SevenNet-l3i5 (machine-learned potential) predicts that FeNi2HgN (P4/mmm) has a mean atomic volume of 11.6 Å³/atom.
r²SCAN gives MgCuCaSi2 (I-4m2) a ΔHf of -0.36 eV/atom.
GGA-PBEsol predicts that beta-IrTi (Pm-3m) has a mean atomic volume of 14.7 Å³/atom. As measured, IrTi (P4/mmm) has a volume of 14.74 Å³/atom (diffraction).
LDA (VWN) predicts that MoZrSe3Te (P3m1) has a calculated energy band gap of 0.00 eV.
PET-MAD-S 1.6+D3(BJ) (machine-learned potential) gives FrAu3SeS (Cm) (remark: doubtful: it relaxed to a cell whose proportions differ from the given one's by over 8%) a mean atomic volume of 29.6 Å³/atom.
GGA-PBEsol gives Zr8SiGe3 (P422) a mean atomic volume of 19.3 Å³/atom.
PET-OMat-S (machine-learned potential) predicts that Ga5InRh4Ru2 (I4/mmm) has a ΔHf of -0.49 eV/atom.
HSE gives In2Hg2Sr (I4/mmm) a ΔHf of -0.40 eV/atom.
HSE gives monoclinic Y2O3 (C2/m) (+0.75% uniaxial strain along [100]) a longest Y–X distance (X = first-shell neighbor) of 2.731 Å and an average Poisson strain of -0.209 %.
optPBE-vdW predicts that Cu2Cs2Cl2IBr (Amm2) (uniaxial strain ε = +3% along [001]) has a mean atomic volume of 33.1 Å³/atom.
N12 predicts that Zn4SSeTe2 (Cm) (+1.5% uniaxial strain along [010]) has a mean atomic volume of 24.6 Å³/atom.
GGA-PBEsol predicts that Cu6Se3S (R3) has a D(E) averaged from about 0.4 eV below to about 0.4 eV above EF of 0.655 states/eV per atom, a Hill-averaged shear modulus GH of 22.87 GPa, an isotropic Young's modulus in the Voigt–Reuss–Hill (VRH) scheme of 63.09 GPa, a highest Γ-point phonon frequency of the simulation cell of 271.7 cm⁻¹, a ΔE_mix vs. R32 Cu3S2 and R32 Cu3Se2 of 3.082 meV/atom and a Poisson's ratio from the Hill-averaged bulk and shear moduli of 0.379.
r²SCAN predicts that Ca2Os2Ge2C (C2/m) (+2.4% shear strain between [010] and [001]) has a frequency of the lowest Γ-point optical mode (negative values denote imaginary frequencies) of 104.6 cm⁻¹.
r²SCAN predicts that KIn3Br4 (Cmmm) has a ΔHf of -1.12 eV/atom.
r2SCAN+D3(BJ) gives SnRaF6 (R-3) a ΔHf of -3.38 eV/atom.
r²SCAN gives InLa (Imma) an electron-phonon coupling parameter of 0.307 and a mean free path le of conduction electrons at 300 K of 8.951 nm.